Ni4S(001) surface in P-421c, tetragonal, thickness t = 10.0 Å | DFT-r2SCAN | E_vac − EF 4.44 eV
La3Y2Au3 in Immm, (001) surface, 10.9 Å film | DFT-r2SCAN | surface energy γ 1.32 J/m^2
BaAuSn in P-6m2, hexagonal | DFT-HSE06 (remark: doubtful: it includes the strain energy of another functional's geometry) | ΔHf -0.71 eV per atom
AlB2-type ScB2, Mn on the Sc site (Mn_Sc), substituted fraction x = 1/8 | DFT-r2SCAN | density of electronic states g(E) within roughly 0.4 eV on either side of the Fermi level 0.275 states/eV per atom | spin polarization near the Fermi level -0.51 %
Sb4S2SeTe3 in Cm | vdW-DF-C09 | directionally averaged hole effective mass (harmonic mean) 0.273 m_0
alpha-Co2Si | DFT-PBEsol | cell length a 4.807 Å | b lattice parameter 3.670 Å | c-axis lattice parameter 6.972 Å [observed: a = 4.906, b = 3.729, c = 7.09 Å (powder, Guinier X-ray diffraction, on the paper's own axes)]
Sc2Cu3Ga in R-3m, Al substituting for Ga, 1 in 4 | DFT-PBEsol | ΔE_sub 0.05 eV
WC-type ZrTe, vanadium on the Zr site, substituted fraction x = 1/18 | DFT-PBEsol | ΔE_sub 2.37 eV
TiPdGe in P31m, trigonal, Ru on the Ti site (Ru_Ti), substituted fraction x = 1/9 | DFT-PBEsol | ΔE_sub 1.88 eV
YNiIn in P-62m, hexagonal | WC (remark: doubtful: it includes the strain energy of another functional's geometry) | ΔHf -0.52 eV per atom
MgMnF4(001) surface in C2/c, monoclinic, thickness t = 7.3 Å | PET-OMat-S (machine-learned potential) | surface energy γ 0.53 J/m^2
HfVS2Se2 in Cm, sheet, 2 layers | r2SCAN+D3(BJ)-ATM (remark: doubtful) | E_vac − EF 6.00 eV
Au3Ag2Sn3(11-20) surface in P63/mcm, hexagonal, thickness t = 8.2 Å | WC (remark: doubtful: the cells may differ in a second way, such as a distortion that only some of them made, so their differences needn't come from the stated change) | density of electronic states g(E) within roughly 0.2 eV on either side of the Fermi level 0.329 states/eV per atom
Ta5W4Ru, (110)-oriented film, approx. thickness 9 Å, Co instead of the outermost Ru | DFT-PBEsol | density of electronic states g(E) within roughly 0.2 eV on either side of the Fermi level 0.837 states/eV per atom
TiAl3, (111)-oriented film, approx. thickness 9 Å, Pt instead of the outermost Al | v2-sregTM | density of electronic states g(E) within roughly 0.2 eV on either side of the Fermi level 0.678 states/eV per atom
Fr2NaAlCl6 in Fm-3m, cubic, Pb on the Na site (Pb_Na), substituted fraction x = 1/4 | DFT-HSE06 | ΔE_sub 4.20 eV
La2PdCu3Ge4 in P-4m2, tetragonal, neutral Pd-on-Cu antisite defect (Pd_Cu) (5-fold site), calculated in a cell of 30 atoms | DFT-r2SCAN | density of electronic states g(E) within roughly 0.4 eV on either side of the Fermi level 0.418 states/eV per atom
MoCoNi2(001) surface in Cmcm, orthorhombic, thickness t = 4.1 Å | MACE-MPA-0 (machine-learned potential) | surface energy γ 2.20 J/m^2
ordered ScP0.5As0.5 in R-3m, rhombohedral, neutral vacancy on the As sublattice (V_As), calculated in a cell of 28 atoms | DFT-HSE06 | density of electronic states g(E) within roughly 0.4 eV on either side of the Fermi level 0.177 states/eV per atom
TaW2S3Se3 in Cm, monoclinic | r2SCAN+D3(BJ) | ΔHf -0.90 eV per atom
PdNb2Se3S3 in Cm, monoclinic | rVV10 | ΔHf -0.80 eV per atom
Pt2Ni2GeSi in P4mm, tetragonal, neutral Ge-on-Ni antisite defect (Ge_Ni), calculated in a cell of 24 atoms | DFT-r2SCAN | density of electronic states g(E) within roughly 0.4 eV on either side of the Fermi level 0.390 states/eV per atom
gupeiite (Fe3Si), Ta on the Fe site (Ta_Fe) (next to 4 Fe and 4 Si), substituted fraction x = 1/24 | DFT-r2SCAN | ΔE_sub 0.58 eV
Y4PSe2S in P2/m, monoclinic, As on the P site (As_P), substituted fraction x = 1/4 | rVV10 | density of electronic states g(E) within roughly 0.4 eV on either side of the Fermi level 0.391 states/eV per atom
ZrTiMoIr in F-43m, cubic, Mn on the Ti site (Mn_Ti), substituted fraction x = 1/8 | DFT-PBEsol | density of electronic states g(E) within roughly 0.4 eV on either side of the Fermi level 0.690 states/eV per atom | spin polarization near the Fermi level 6.91 % | total magnetic moment per cell 0.573 μB | largest atomic spin magnetic moment 2.029 μB
CuAg3Hg2Si2S8 in P1, triclinic | DFT-r2SCAN | ΔHf -0.44 eV per atom
C14 TiCr2(10-10) surface, thickness t = 4.2 Å | r2SCAN+rVV10 | E_vac − EF 3.97 eV
RuRh, (10-11)-oriented film, t_film ≈ 9 Å, surface ∥ parent {20-21}_hex, Pt replacing the outermost Rh | DFT-r2SCAN | E_vac − EF 5.03 eV
RbGaH2 in Pnma, orthorhombic, Sr on the Rb site (Sr_Rb), substituted fraction x = 1/16 | DFT-HSE06 | calculated highest occupied to lowest unoccupied eigenvalue gap 0.000 eV
ZrVAg in P4/nmm, (101) surface, 11.8 Å film | DFT-r2SCAN | average nearest-neighbour interatomic distance 2.693 Å | vertical distance between the film's topmost and bottommost nuclei 10.74 Å | min. internuclear distance 2.381 Å
TlBC4N4 in C2/c, monoclinic, Si on the C site (Si_C), substituted fraction x = 1/16 | DD-RSH-CAM | calculated max. energy gap near EF 4.812 eV | calculated highest occupied to lowest unoccupied eigenvalue gap 4.812 eV
In3AlN2As2 in Cm, monoclinic, Sn on the In site (Sn_In) (next to 1 N), substituted fraction x = 1/12 | DFT-r2SCAN | ΔE_sub 0.39 eV